Calculated properties

When La$_2$PtGa$_3$ in Imm2, orthorhombic is calculated with DFT (PBEsol) (remark: without LO-TO splitting), the highest optical phonon frequency at Γ is 249 cm-1.
When rock-salt InSe (biaxial ε$_∥$ = +2.25%, (001) plane) is calculated with HSE06 hybrid DFT (remark: without LO-TO splitting), the highest optical phonon frequency at Γ is 128 cm-1. In the lab, unstrained InSe (gamma (layered), R3m) shows a highest zone-centre phonon of 227 cm⁻¹ (Raman).
When MnC4 in Pnnm (on the lattice of MnB4) is calculated with DFT (PBEsol) (remark: without LO-TO splitting), the highest optical phonon frequency at Γ is 1451 cm-1.
We ran MACE-MPA-0 (machine-learned potential) on Sc4SnO8 in C2/m (remark: without LO-TO splitting) and found that its highest optical phonon frequency at Γ is 703 cm-1.
When AlInN$_2$ in P$\bar{4}$m2, tetragonal (uniaxially strained by +1% along [100]) is calculated with SOGGA11 (remark: without LO-TO splitting), the highest optical phonon frequency at Γ is 617 cm-1.
When MoP$_2$ in C2/m, monoclinic (biaxial ε$_∥$ = -3%, (001) plane) is calculated with DFT (PBEsol) (remark: without LO-TO splitting), the highest optical phonon frequency at Γ is 525 cm-1.
We ran DFT (PBEsol) on Mg2BN2Br in C2/c (at 2 GPa) (remark: without LO-TO splitting) and found that its highest optical phonon frequency at Γ is 1753 cm-1.
We ran rVV10 on SnGe$_3$Se$_3$Te in Pm, monoclinic (biaxial ε$_∥$ = -0.8%, (001) plane) (remark: without LO-TO splitting) and found that its highest optical phonon frequency at Γ is 204 cm-1.